Computed values

Experiment gives AlSb (F-43m) a Poisson's ratio of 0.268 (isotropic average of measured elastic constants), a Knoop hardness of 4 GPa, a longitudinal speed of sound of 4.91 km/s, a transverse speed of sound of 2.84 km/s and a Debye temperature of 292 K.
Task: estimate the rev-vdW-DF2 result for AlSb (F-43m).
Answer: νH 0.254, hardness (Vickers, empirical estimate) 4.359 GPa, speed of sound (longitudinal, polycrystalline) 4.627 km s⁻¹, transverse acoustic velocity vT in polycrystalline form 2.657 km s⁻¹ and Debye temperature (elastic) 282.1 K

Q: What does PBEsol give for NbWC (P3m1)?
A: The volume is 13 A^3/atom.

Task: estimate the r2SCAN result for Ni2Ge (Pnma).
Answer: electronic density of states near the Fermi level (within about 0.4 eV) 0.441 states/eV per atom

Q: What does PBEsol give for ordered ZrW₀.₅Mo₀.₅N₂ (Cm) (biaxially strained by +0.5% in the (001) plane)?
A: The electronic density of states near the Fermi level (within about 0.2 eV) is 0.297 states/eV per atom, the strain energy is 1.083 meV/atom and the average of the two in-plane principal stresses (tension taken as positive) is 3.224 GPa.

Task: estimate the MS2 result for BiPb₂NbO₆ (Pmm2).
Answer: formation energy per atom -1.7 eV atom⁻¹

Q: What does PBE give for ordered BaZr₀.₅Ti₀.₅O₃ (P4/mmm) (P = 16 GPa)?
A: The lattice constant a is 5.662 angstrom, the c-axis length is 4.036 angstrom, the ρ is 6.542 g/cc, the ⟨dNN⟩ is 2.140 angstrom, the shortest Ti–X distance (X in the first shell) is 1.938 angstrom and the maximum first-shell bond length around titanium is 2.018 angstrom.

Q: What does PET-OMat-S (machine-learned potential) give for PtCoSi₄ (R-3m)?
A: The bulk modulus is 163 GPa.

Q: What does MACE-MPA-0 (machine-learned potential) give for Pb₂Ti₂P₃Cl₃ (P-6m2) (P = 0.5 GPa)?
A: The volume is 21 A^3/atom.

Q: What does LDA give for SiAl₂ (I4/mmm) (remark: doubtful)?
A: The average electron speed at the Fermi level is 12.31 10⁵ m/s.

In experiments on SnO2 (rutile, P42/mnm), the highest zone-centre phonon is 782 cm⁻¹ (single crystal, B2g, Raman active).
Task: estimate the MACE-MPA-0 (machine-learned potential) result for anatase-type SnO₂ (remark: without LO-TO splitting).
Answer: highest-frequency Γ mode without LO–TO splitting 618 cm⁻¹

As measured, unstrained TiO2 (rutile, P42/mnm) has a smallest direct gap of 3.2 eV.
Task: estimate the r2SCAN result for TiO₂ (P4₂/mnm) (lattice parameters set to HfO₂ values).
Answer: calculated Eg (direct) 1.866 eV

Task: estimate the HSEsol result for TaVSn₂S₆TeSe (P3m1) (biaxially strained by +0.8% in the (0001) plane).
Answer: calculated band gap Eg 0.0 eV

Task: estimate the LDA+U result for CdCl2-type MnCl2 (R-3m) (on the lattice of CdCl2).
Answer: net magnetic moment μ 1.7 Bohr magnetons per atom

Experiment gives unstrained FeZn13 (C2/m) a volume of 14.66 Å³/atom (293 K, diffraction).
Task: estimate the PBE result for FeZn13 (C2/m) (+1% biaxial strain in the (001) plane).
Answer: volume 15 A^3/atom

Q: What does PW91 give for Mg₂OsH₆ (Fm-3m) (under biaxial strain of +2% in the (111) plane, other dimensions fixed)?
A: The calculated band gap Eg is 3.3 eV.

Q: What does PBE+D4 give for MgI2 (R-3m) (-2.4% biaxial strain in the (0001) plane) (remark: without LO-TO splitting)?
A: The highest-frequency Γ mode without LO–TO splitting is 281 cm⁻¹.

Task: estimate the PBEsol result for HfNbTi₂Si₄ (Pmmm).
Answer: lattice constant a 3.623 angstrom, cell parameter along the b axis 4.456 angstrom, c-axis length 7.572 angstrom, ρ 6.514 g/cc, ⟨dNN⟩ 2.593 angstrom and shortest Hf–X distance (X in the first shell) 2.685 angstrom

Task: estimate the MACE-MPA-0 (machine-learned potential) result for RbCdScN₂ (P-4m2).
Answer: lowest optical phonon frequency at Γ (imaginary shown as negative) 39.72 cm⁻¹

Q: What does PET-OMat-S (machine-learned potential) give for IrNi₃Ge₂Si₂ (Pm) (remark: without LO-TO splitting)?
A: The highest-frequency Γ mode without LO–TO splitting is 361 cm⁻¹.

Experiment gives BaZr0.5Sn0.5O3 (alloy, Pm-3m) a band gap of 4.2 eV (UV-vis diffuse reflectance at room temperature).
Q: What does HSE06@PBE give for Ba₂ZrSnO₆ (Fm-3m)?
A: The calculated Eg (direct) is 6.138 eV.

Task: estimate the SCAN result for MnFePt₆ (P4/mmm).
Answer: electronic density of states near the Fermi level (within about 0.2 eV) 0.580 states/eV per atom, DOS spin polarization near EF 7.99 % and maximum local spin moment 4.059 Bohr magnetons

Q: What does vdW-DF-C09 give for ordered Rb₀.₅Li₀.₅NbS₃ (R32) (remark: doubtful: it includes the strain energy of another functional's geometry)?
A: The formation energy per atom is -1.2 eV atom⁻¹.

Task: estimate the RPBE result for rocksalt ZrO (Fm-3m).
Answer: electronic density of states near the Fermi level (within about 0.2 eV) 0.484 states/eV per atom

Task: estimate the PBE result for Ni₆MgAlC₂ (P4/mmm).
Answer: volume 11 A^3/atom